Simulation summary

We ran PBE+D3(BJ) on the (110) surface of Ba3Sr in Fm-3m (6.8 Å film) and found that its workfunction is 2.4 eV. When the (010) surface of VW3 in Cmmm (11.1 Å film) is calculated with r2SCAN+SOC, the workfunction is 4.9 eV. When the TaV₄(1 1 0) surface in C2/m (4.1 Å thin film) is calculated with DFT-PBE, the workfunction is 4.2 eV. We ran DFT-r2SCAN on the Ta₂Si(1 0 1) surface in I4/mcm (3.9 Å thin film) and found that its workfunction is 4.1 eV. We ran revPBE+D3(BJ) on the AuCuCd₂Pb₂(1 1 0) surface in F222 (7.1 Å thin film) and found that its workfunction is 3.9 eV. When the (11-20) surface of NiFe in R-3m (7.5 Å film) is calculated with DFT-PBE, the workfunction is 4.2 eV. When the AgAl(112̄0) surface in R3̄m (5.8 Å thin film) is calculated with DFT-PBEsol, the workfunction is 4.0 eV. We ran DFT-PBEsol on the (100) surface of GaAl2Sb3 in Imm2 (6.5 Å film) and found that its workfunction is 4.9 eV. When the Ni₂Ge(112̄0) surface in P6₃/mmc (7.9 Å thin film) is calculated with PW91, the workfunction is 4.8 eV. We ran DFT-PBE on a (112̄0)-oriented slab of MgBi (thickness of about 9 Å, with substitution of the outermost Mg by Zn) and found that its workfunction is 3.9 eV. When the (110) surface of Fe (Im-3m) is measured, the work function is 5 eV (single crystal, (110) face). When the bcc Fe(1 1 0) surface (17.7 Å thin film) is calculated with DFT-PBE, the workfunction is 4.6 eV. When the NbSiAs(1 0 0) surface in P4/nmm (5.2 Å thin film) is calculated with DFT-PBEsol, the workfunction is 4.6 eV. In experiments on Re (hcp, P63/mmc), the work function is 5.5 eV ((0001) face, highest reported value). We ran DFT-PBE on the Re(0001) surface in P6₃/mmc (4.5 Å thin film) and found that its workfunction is 4.8 eV. When Hf (P63/mmc) is measured, the work function is 3.53 eV (thermal work function, thermionic). When the face-centered cubic Hf(1 1 0) surface (4.7 Å thin film) is calculated with rSCAN, the workfunction is 3.5 eV. We ran DFT-r2SCAN on the InAuNiSn(112̄0) surface in P3m1 (6.2 Å thin film) and found that its workfunction is 4.5 eV. When the rock-salt ScN(0 0 1) surface in Fm3̄m (11.2 Å thin film) is calculated with DFT-PBE, the workfunction is 3.5 eV. We ran DFT-r2SCAN on Sn substituting for Sb (site 1 of 3) in a sheet of BiSb3Se6 (1 in 6) and found that its workfunction is 5.4 eV. When an isolated sheet of B₂CTe in P3m1 (3 monolayers) is calculated with PBE+rVV10L (remark: doubtful), the workfunction is 3.1 eV. We ran PBE+D4 on the (100) surface of Au3Bi in Pmmn (7.0 Å film) and found that its workfunction is 4.5 eV. In experiments on CoSi (P213), the work function is 4.87 eV (polycrystal). We ran DFT-PBEsol on the (110) surface of CsCl-type CoSi in Pm-3m (7.8 Å film) and found that its workfunction is 4.9 eV. We ran DFT-r2SCAN on a (0001)-oriented slab of Ti (roughly 9 angstroms thick) and found that its workfunction is 4.6 eV. When the W₂Ni(1 1 0) surface in I4/mmm (9.0 Å thin film) is calculated with DFT-PBE, the workfunction is 4.9 eV. We ran DFT-r2SCAN on the (001) surface of CoPd in C2/m (13.1 Å film) and found that its workfunction is 4.5 eV. We ran DFT-r2SCAN on the BaSn₅(112̄0) surface in P6/mmm (5.3 Å thin film) and found that its workfunction is 3.5 eV. We ran DFT-PBE on a (100) film of NiPt (about 9 Å thick ({111} on the underlying cubic axes), with Ru for the outermost Pt) and found that its workfunction is 5.2 eV. Experiment gives C (graphene monolayer, P63/mmc) a work function of 4.4 eV (monolayer, UPS). We ran DFT (LDA) on an isolated sheet of C in R3̄m (2 monolayers) and found that its workfunction is 4.5 eV. When the NiCuAl(112̄0) surface in P3m1 (5.3 Å thin film) is calculated with DFT-PBE, the workfunction is 4.0 eV. We ran DFT (LDA) on the WNi(1 1 0) surface in P4/mmm (5.6 Å thin film) and found that its workfunction is 4.7 eV. When VSe2 (P-3m1) is measured, the work function is 5 eV (film, 1 layer, 300 K, synchrotron photoemission). We ran vdW-DF-cx on an isolated sheet of VSe₂ in P3̄m1 (4 monolayers) (remark: not the ground state) and found that its workfunction is 5.1 eV. When the (001) surface of PdNiSi2 in P21 (13.9 Å film) is calculated with DFT-PBE, the workfunction is 4.7 eV. We ran DFT-PBEsol on the FeSi-type RhSn(0 0 1) surface (5.1 Å thin film) and found that its workfunction is 4.5 eV. When the Hf₂TiN₃(0 0 1) surface in Immm (4.7 Å thin film) is calculated with DFT-PBEsol, the workfunction is 3.6 eV.